Calculated properties

r²SCAN run on AlBN₂ (#156), at 2 gigapascals finished: volume = 8.2 Å³/atom
HSE run on Co₃LaPd₂ (#65) (remark: doubtful: the cells may be in different spin or electronic states, so their differences needn't come from the stated change) finished: volume = 17.3 Å³/atom
WC run on ZnHgTe2 (P3m1), +1.5% biaxial strain in the (11-20) plane finished: volume = 32.4 Å³/atom
r²SCAN run on Al2Hf2O7 (C2/m) finished: volume = 12.3 Å³/atom
PET-MAD-S 1.6 (machine-learned potential) run on ordered SnS₁.₅Se₀.₅ (#46), -3% (001) biaxial strain finished: volume = 23.4 Å³/atom
MACE-MPA-0 (machine-learned potential) run on CsRbHOCl (P1), +0.75% biaxial strain in the (001) plane finished: volume = 29.0 Å³/atom
r²SCAN run on Sc2ZrO (P63/mmc) finished: volume = 17.4 Å³/atom
PET-OMAD-S (machine-learned potential) run on HgSe₄TeZn₄ (#44) finished: volume = 24.7 Å³/atom
HSE run on BaCdO₂ (#152) finished: volume = 19.6 Å³/atom; vs experiment: BaCdO2 (Pnma): volume 16.86 Å³/atom (diffraction)
PET-MAD-S 1.6+D3(BJ) (machine-learned potential) run on AuNa₄P₂Rb (#166) finished: volume = 24.7 Å³/atom
WC run on Al₃CoIrNiZr₃ (#174) finished: volume = 16.0 Å³/atom
BLYP run on BC₃Ti₃ (#123) finished: volume = 10.4 Å³/atom
HISS run on Heusler Co₂FeGe finished: volume = 11.6 Å³/atom
MACE-MPA-0 (machine-learned potential) run on Si₂TaTi (#71) finished: volume = 15.1 Å³/atom
r2SCAN+SOC run on Au₃B₂Ba (#191) finished: volume = 16.7 Å³/atom
r2SCAN+D3(BJ) run on At₄La₄OSe₃ (#8) finished: volume = 37.3 Å³/atom
GGA-PBEsol run on H₅IrSr₂ (#107) finished: volume = 13.5 Å³/atom
AM05 run on AuCu₃ (#139) finished: volume = 12.8 Å³/atom; vs experiment: AuCu3 (Pm-3m): volume 13.08 Å³/atom (diffraction)
GGA-PBEsol run on S₂Se₃Sn₆Te (#12) finished: volume = 26.2 Å³/atom
WC run on wurtzite InP (P63mc) finished: volume = 25.3 Å³/atom; vs experiment: InP (F-43m): volume 25.03 Å³/atom (diffraction)
r2SCAN+rVV10 run on GeS₅Sr₄ (#79), at 1 gigapascals finished: volume = 25.7 Å³/atom
r²SCAN run on MgPt₂Ta (#123) finished: volume = 15.8 Å³/atom
GGA-PBEsol run on Ca₂CoRh₃ (#166) finished: volume = 16.6 Å³/atom
PET-OMat-S (machine-learned potential) run on HfNSc (#187) finished: volume = 15.6 Å³/atom
GGA-PBEsol run on C₄NbSi₂Ta (#156) finished: volume = 12.2 Å³/atom
r2SCAN+D4 run on ordered Mg₀.₂₅Zn₀.₇₅Se (#215) finished: volume = 23.3 Å³/atom
BEEF-vdW run on Sc₂Se₂Te (#71) finished: volume = 27.6 Å³/atom
OFR2 run on ScSi₂Ti₂ (#127) finished: volume = 16.0 Å³/atom
r2SCAN+D3(BJ)-ATM run on Bi₂Cl₂STe (#156) finished: volume = 30.8 Å³/atom
r²SCAN run on AgAuSn₈ (#21) finished: volume = 25.6 Å³/atom
SevenNet-0 (machine-learned potential) run on Co₄Ge₃SiV₄ (#215) finished: volume = 13.9 Å³/atom
r2SCAN+D3(BJ) run on MoS₂Se₆Ti₂W (#25), -1% (010) biaxial strain finished: volume = 20.2 Å³/atom